Computed values

Task: estimate the PBEsol result for CoNi (space group Pm-3m).
Answer: mean atomic volume 10.5 Å³/atom

Q: What does PBEsol give for ordered Si1.5Ge1.5N4 (space group Pm) (under biaxial strain of -0.75% in the (001) plane)?
A: The cell parameter a is 7.757 Å, the cell parameter along the b axis is 2.972 Å, the c-axis lattice parameter is 7.864 Å, the density is 4.353 g/cm3, the average nearest-neighbor distance is 1.758 Å and the shortest center-to-vertex distance in the N coordination polyhedron is 1.720 Å.

Task: estimate the PBE result for YNbO4 (space group P21/c) (-2.4% uniaxial strain along [001]).
Answer: mean atomic volume 13.2 Å³/atom
Experiment gives unstrained YNbO4 (C2/c) a volume of 12.36 Å³/atom (diffraction).

Q: What does MACE-MPA-0+D3(BJ) (machine-learned potential) give for Al2TaNbO8 (space group Cm) (under biaxial strain of +1.5% in the (001) plane)?
A: The mean atomic volume is 12.3 Å³/atom.

Task: estimate the PBE result for O3-NaCrO2 (space group R-3m) (at 5 GPa).
Answer: maximum atom-resolved spin moment 2.834 μ_B

Q: What does PBE+U give for Cs4SbFeO5 (space group Cm)?
A: The mean atomic volume is 29.4 Å³/atom.

Q: What does MACE-MPA-0 (machine-learned potential) give for TiSi2TaC4 (space group P3m1) (under uniaxial strain of +3% in the [0001] direction)?
A: The mean atomic volume is 12.3 Å³/atom.

Q: What does PET-MAD-S 1.6+D3(BJ) (machine-learned potential) give for In2Ga2SSe3 (space group P3m1)?
A: The lowest optical phonon frequency at Γ (imaginary shown as negative) is 20.19 1/cm.

Task: estimate the PBEsol result for ordered InP0.75As0.25 (space group Pm).
Answer: S-wave velocity of the polycrystalline material 2.465 km/s and Debye temperature from elastic constants 276.2 K

Task: estimate the LDA result for Ga3P2Sb (space group P3m1).
Answer: density 4.892 g/cm3, average nearest-neighbor distance 2.376 Å, cell parameter a 3.973 Å, c-axis lattice parameter 9.758 Å and Ga-site bond length averaged over the 4 nearest neighbours 2.439 Å

Q: What does PBE give for ordered In0.5Sc0.5N (space group I-42d)?
A: The CBM effective mass is 0.47 mₑ.

Task: estimate the PBE result for LiGaAsCl (space group I212121) (remark: doubtful).
Answer: direction-averaged optical dielectric constant 6.220 and isotropically averaged refractive index n(λ → ∞) 2.494

Task: estimate the non-SCC DFTB (tight binding) result for orthorhombic tridymite (SiO2) (space group C2221) (-1.5% uniaxial strain along [010]).
Answer: strain energy Es 0.667 meV atom⁻¹ and uniaxial stress (+ tensile, − compressive) -0.963 GPa

Task: estimate the PBEsol result for Mg2SSe (space group P3m1) (+2% uniaxial strain along [0001]).
Answer: mean atomic volume 24.4 Å³/atom

Task: estimate the PBE result for ordered Ga0.75Al0.25N (space group Pmc21) (uniaxial [100] strain of +3%, laterally clamped).
Answer: strain energy Es 10.15 meV atom⁻¹ and uniaxial stress (+ tensile, − compressive) 9.378 GPa

Q: What does PBE give for TiNiSi4 (space group P4/mmm) (remark: doubtful: it includes the strain energy of another functional's geometry)?
A: The ΔHf is -0.34 eV/atom.

Task: estimate the PBEsol result for InAlPAs (space group Pmm2) (under uniaxial strain of +1% in the [100] direction).
Answer: CBM effective mass 0.10 mₑ

Task: estimate the r2SCAN result for AlBNAs (space group P-6m2) (at 1.5 GPa).
Answer: theoretical E_gap 0.00 eV

Task: estimate the LDA result for ordered GaP0.5Sb0.5 (space group P4/mmm).
Answer: ΔHf 0.10 eV/atom

Task: estimate the GFN1-xTB (tight binding) result for Ti3HfCN3 (space group Amm2) (+2.25% biaxial strain parallel to (100), zero out-of-plane strain).
Answer: strain energy Es 15.33 meV atom⁻¹ and mean in-plane normal stress in the tension-positive convention 10.14 GPa

Q: What does HSE06@PBE give for HfSiC2 (space group P63mc) (+0.5% biaxial strain in the (10-10) plane)?
A: The theoretical E_gap is 1.73 eV.

Q: What does PBE give for InAl2N3 (space group Immm) (using the GaAl2N3 cell parameters)?
A: The hole effective mass (harmonic mean over directions) is 0.690 mₑ.

Task: estimate the PBEsol result for CuGaS2 (space group P3m1) (under biaxial strain of -1% in the (0001) plane).
Answer: mean atomic volume 18.5 Å³/atom
Measurements on unstrained CuGaS2 (I-42d) find a volume of 18.75 Å³/atom (diffraction).

Q: What does BLYP give for Fe2Ga (space group Cmmm) (remark: doubtful: it includes the strain energy of another functional's geometry)?
A: The ΔHf is 0.13 eV/atom.